1. cubic perovskite barium metatitanate, under uniaxial strain of -3.6% in the [111] direction: HSE03 calculated band-gap energy 2.74 eV; vs experimental value: unstrained BaTiO3 (Pm-3m): band gap 3.41 eV (thermal gap from high-temperature equilibrium conductivity (above 600 C), conductivity minimum vs PO2)
2. rhombohedral Al2PBr (space group R3m): PBE+D3(BJ) bulk elastic modulus 26 GPa
3. rhombohedral Ga5NP2As2 (space group R3m): PET-MAD-S 1.6 (machine-learned potential) bulk elastic modulus 83 GPa
4. orthorhombic In3Ga2N3As2 (space group Imm2): PBE calculated band-gap energy 0.00 eV
5. Ag4FCl3 (space group P4/mmm), +1% biaxial strain in the (110) plane: PBEsol average volume per atom 19.0 Å^3/atom
6. orthorhombic GaB3N2As2 (space group Imm2): LDA calculated band-gap energy 0.16 eV
7. orthorhombic PdNiSi2 (space group Pmc2_1), under uniaxial strain of -2.4% in the [100] direction: r²SCAN calculated band-gap energy 0.00 eV
8. Ba2NF (space group P-3m1): PW91 electron band mass 0.69 m₀
9. orthorhombic In2GaPAs2 (space group Imm2): SevenNet-0 (machine-learned potential) (remark: without LO-TO splitting) maximum zone-center phonon frequency (no LO-TO splitting) 299 1/cm
10. monoclinic Ru2Ni (space group C2/m): PBEsol E_form 0.09 eV atom⁻¹
11. cubic aluminium antimonide (space group F-43m), cell parameters taken from GaSb: PET-OMat-S (machine-learned potential) bulk elastic modulus 51 GPa; vs experimental value: unstrained AlSb (zincblende, F-43m): bulk modulus 58.2 GPa
12. orthorhombic ordered Ta1.5Nb1.5Si2 (space group Amm2), (001) plane strained biaxially by -1.6%: PBE calculated band-gap energy 0.00 eV
13. AuAgMg2 (space group Fm-3m): MACE-MPA-0 (machine-learned potential) softest optical mode frequency at q = 0 (negative if unstable) 71.59 1/cm
14. L12 Pt3Sn (space group Pm-3m): r²SCAN average volume per atom 16.4 Å^3/atom; vs experimental value: volume 16.00 Å³/atom (diffraction)
15. L10 AuAg (space group P4/mmm), (100) biaxial strain, ε∥ = +1%, ε⊥ = 0: EAM (force field) strain-induced change in total energy 2.975 meV/atom, average in-plane stress (tensile positive) 2.752 GPa
16. rhombohedral iron palladium (space group R-3m): MEAM (force field) c44 30.83 GPa
17. trigonal ordered ZnSe0.5Te0.5 (space group P3m1): PBE+D3 c13 29.86 GPa, c33 97.57 GPa, c44 17.47 GPa, ν (Hill average) 0.319, longitudinal sound speed in the polycrystalline material 3.828 km/s, polycrystalline transverse sound velocity 1.975 km/s
18. orthorhombic Au3NbS2Te2 (space group Cmm2): PET-OMat-S (machine-learned potential) (remark: doubtful: it relaxed to a cell whose proportions differ from the given one's by over 8%) E_form -0.14 eV atom⁻¹
19. orthorhombic AgCuZrS3 (space group Cmcm), cell parameters taken from KCuZrS3: LDA (remark: doubtful: the gap is so narrow that the bands may be crossed or inverted) calculated band-gap energy 0.09 eV
20. trigonal ordered Sn0.5Si1.5Ge3Pb (space group P31m), (0001) plane strained biaxially by -1.6%: r²SCAN calculated band-gap energy 0.00 eV
21. MgAg2 (space group Cmcm), at 8 GPa: PBEsol density of states N(E) averaged over approximately EF ± 0.2 eV 0.304 states/eV per atom
22. rhombohedral ScZnInO4 (space group R3m), (11-20) plane strained biaxially by +2.25%: PBEsol electron band mass 0.25 m₀
23. monoclinic potassium chromite (space group C2/m): RPBE (remark: doubtful) mh* (harmonic average over directions) 2.964 m₀
24. rhombohedral ordered Si0.5Ge0.5 (space group R-3m): PBEsol calculated direct band gap 0.928 eV
25. cubic FeMn (space group Pm-3m), at 10 GPa: PBE average volume per atom 10.7 Å^3/atom
26. LiLaSnP2 (space group Pmmm), on the lattice of LiLaPbP2: WC density of states N(E) averaged over approximately EF ± 0.2 eV 0.308 states/eV per atom
27. tungsten(IV) sulfide, atomically thin sheet: PBE softest optical mode frequency at q = 0 (negative if unstable) 288.2 1/cm
28. cubic SrSnO3 (space group Pm-3m): MACE-MPA-0+D3(BJ) (machine-learned potential) average volume per atom 13.6 Å^3/atom; vs experimental value: SrSnO3 (Pnma): volume 13.07 Å³/atom (diffraction)
29. tetragonal TaSbSe5 (space group I4mm): PBE average volume per atom 47.1 Å^3/atom
30. orthorhombic tin(II) oxide (space group Pmn2_1), [001], [100] shear strain component = +0.75%: PBE+D3(BJ) static dielectric constant κ 15.1; vs experimental value: unstrained SnO (tP4, P4/nmm): static permittivity 9.72
31. NbCoSn (space group F-43m), -0.75% biaxial strain in the (001) plane: r²SCAN strain-induced change in total energy 2.265 meV/atom, average in-plane stress (tensile positive) -2.734 GPa
32. sillimanite (Al2SiO5): HSE06@PBE calculated direct band gap 7.165 eV; vs experimental value: band gap 9.1 eV (single crystal, XPS valence edge plus core-level electron energy loss onset)